TM predicts that Si2SeO3 [C2] has an atomic volume of 16.9 Å3/atom.
LDA gives GeSi11 [Pmm2] (remark: doubtful) an electron effective mass of 0.26 m₀.
SG4 gives Sr₆In₂GaSi₃ [C2] a ΔEf of -0.43 eV/atom.
PET-MAD-S 1.6 (machine-learned potential) predicts that Ta₄NbW [C2/m] has a ΔEf of -0.03 eV/atom.
LDA predicts that InAl₃P₃As [P3m1] (remark: doubtful: it includes the strain energy of another functional's geometry) has a ΔEf of -0.45 eV/atom.
PET-OMat-S (machine-learned potential) gives Cd₂ScZn [F-43m] an atomic volume of 19.8 Å3/atom.
PET-MAD-S 1.6 (machine-learned potential) gives NaAu₃TiS₄ [P-43m] a ΔEf of -0.69 eV/atom.
r2SCAN+SOC gives Rh₃Pt₃Au₂Zn₄ [I4/mmm] (ε_[001] = -1.6%, uniaxial) an average DOS within approximately ±0.4 eV of the Fermi level of 0.649 states/eV per atom.
HSE06@PBE predicts that rock-salt CsF [Fm-3m] (+0.75% biaxial strain in the (001) plane) has a computed minimum direct band gap of 7.697 eV.
Experiment gives Cl (Cmce) at ambient pressure a volume of 29.12 Å³/atom (160 K, diffraction). PET-OMAD-S+D3(BJ) (machine-learned potential) gives Cl [Cmce] (external pressure of 8 GPa) an atomic volume of 18.3 Å3/atom.
r2SCAN gives B2 MoAl (remark: without LO-TO splitting) a highest-frequency Γ mode without LO–TO splitting of 329 cm⁻¹.
r2SCAN+SOC predicts that NbCuNi6 [Cmmm] (-1% biaxial strain in the (001) plane) has an atomic volume of 11.3 Å3/atom.